Computed values

Ga4B3P7 in R3m by PET-OMAD-S (machine-learned potential) -> shear modulus (Hill average) 61.33 GPa, Young's modulus (Hill average) 153.7 GPa, elastic constant C11 181.0 GPa, elastic constant C12 59.81 GPa, elastic constant C13 54.80 GPa, elastic constant C33 237.3 GPa
ScAgIn2 in Fm-3m, #225 by HSE06 -> shear modulus (Hill average) 19.07 GPa, Young's modulus (Hill average) 52.19 GPa, elastic constant C11 87.83 GPa, elastic constant C12 55.39 GPa, elastic constant C44 21.24 GPa, Poisson's ratio (Hill average) 0.369
HgGeF6 in R-3, #148 by PBEsol -> shear modulus (Hill average) 11.99 GPa, Young's modulus (Hill average) 30.38 GPa, elastic constant C11 34.63 GPa, elastic constant C12 5.86 GPa, elastic constant C13 19.77 GPa
CsRbLi4F6 in Cmmm, #65 by PET-MAD-S 1.6 (machine-learned potential) -> shear modulus (Hill average) 21.85 GPa, Young's modulus (Hill average) 57.24 GPa, Poisson's ratio (Hill average) 0.310, longitudinal speed of sound in a polycrystal 4.516 km/s, transverse speed of sound in a polycrystal 2.371 km/s, elastic Debye temperature 337.3 K
NaMgAsO4 in I-4, #82 by MACE-MPA-0 (machine-learned potential) -> shear modulus (Hill average) 20.56 GPa, Young's modulus (Hill average) 53.44 GPa, elastic constant C11 76.26 GPa, elastic constant C12 27.52 GPa, elastic constant C13 35.35 GPa, elastic constant C33 53.88 GPa
B12AsP in R3m, #160 by PET-OMAD-S (machine-learned potential) -> shear modulus (Hill average) 166.8 GPa, Young's modulus (Hill average) 379.1 GPa, highest zone-centre vibration of the computed cell 976.2 cm⁻¹, energy of mixing from B6P and B6As in the R-3m structure 4.171 meV/atom, Poisson's ratio (Hill average) 0.136, longitudinal speed of sound in a polycrystal 11.25 km/s
Sc2ZrAl6 in P6/mmm, #191 by PET-OMat-S (machine-learned potential) -> shear modulus (Hill average) 63.74 GPa, Young's modulus (Hill average) 155.1 GPa, elastic constant C11 176.0 GPa, elastic constant C12 56.94 GPa, elastic constant C13 51.42 GPa, elastic constant C33 151.4 GPa
Li2TlSbO4 in I-42m, #121 by GAM -> shear modulus (Hill average) 16.41 GPa, Young's modulus (Hill average) 43.92 GPa, elastic constant C11 71.77 GPa, elastic constant C12 43.76 GPa, elastic constant C13 32.81 GPa
Pd5Sn7 in I4mm by PET-OMat-S (machine-learned potential) -> shear modulus (Hill average) 25.66 GPa, Young's modulus (Hill average) 69.61 GPa, elastic constant C11 127.2 GPa, elastic constant C12 66.02 GPa, elastic constant C13 56.42 GPa, elastic constant C33 115.7 GPa
rock-salt LiBr in Fm-3m by PET-OMAD-S (machine-learned potential) -> shear modulus (Hill average) 19.05 GPa, Young's modulus (Hill average) 47.11 GPa, elastic constant C11 53.89 GPa, elastic constant C12 17.79 GPa, elastic constant C44 19.74 GPa, Poisson's ratio (Hill average) 0.237; vs observed: shear modulus 14.7 GPa (rock salt, 300 K, Hill average of single-crystal elastic constants, ultrasonic pulse), Young's modulus 37.67 GPa (NaCl structure, polycrystal, 298 K, Voigt-Reuss-Hill average of single-crystal constants, from single-crystal elastic constants), C11 39.4 GPa (300 K), C12 18.8 GPa (rock salt, single crystal), C44 19.3 GPa, Poisson's ratio 0.256 (298 K, isotropic value quoted from compiled elastic data)
YNbN2 in P63/mmc, #194 by PET-OMAD-S (machine-learned potential) -> shear modulus (Hill average) 153.2 GPa, Young's modulus (Hill average) 375.2 GPa, elastic constant C11 407.7 GPa, elastic constant C12 145.8 GPa, elastic constant C13 114.0 GPa, elastic constant C33 478.0 GPa
Al3P2As in Pmm2, #25 by GFN1-xTB (tight binding) -> shear modulus (Hill average) 35.10 GPa, Young's modulus (Hill average) 90.14 GPa, Poisson's ratio (Hill average) 0.284, Vickers hardness (empirical estimate) 5.300 GPa, longitudinal speed of sound in a polycrystal 6.432 km/s, transverse speed of sound in a polycrystal 3.533 km/s
LiYAuIn in F-43m, #216 by MACE-MPA-0 (machine-learned potential) -> shear modulus (Hill average) 40.30 GPa, Young's modulus (Hill average) 103.7 GPa, elastic constant C11 116.7 GPa, elastic constant C12 63.51 GPa, elastic constant C44 53.27 GPa, Poisson's ratio (Hill average) 0.287
Ir4BiSb3P4 in P1, #1 by PET-OMat-S (machine-learned potential) -> shear modulus (Hill average) 83.95 GPa, Young's modulus (Hill average) 210.5 GPa, highest zone-centre vibration of the computed cell 461.3 cm⁻¹, energy of mixing from IrSbP and IrBiP in the P21/c structure 7.062 meV/atom, Poisson's ratio (Hill average) 0.254, longitudinal speed of sound in a polycrystal 4.918 km/s
BeMg3Se2Te2 in Pmm2 by PBEsol -> shear modulus (Hill average) 15.99 GPa, Young's modulus (Hill average) 43.04 GPa, Poisson's ratio (Hill average) 0.346, longitudinal speed of sound in a polycrystal 4.207 km/s, transverse speed of sound in a polycrystal 2.041 km/s
PtTeO4 in I-4 by PET-MAD-S 1.6 (machine-learned potential) -> shear modulus (Hill average) 20.34 GPa, Young's modulus (Hill average) 50.99 GPa, elastic constant C11 138.1 GPa, elastic constant C12 -14.83 GPa, elastic constant C13 31.64 GPa, elastic constant C33 25.92 GPa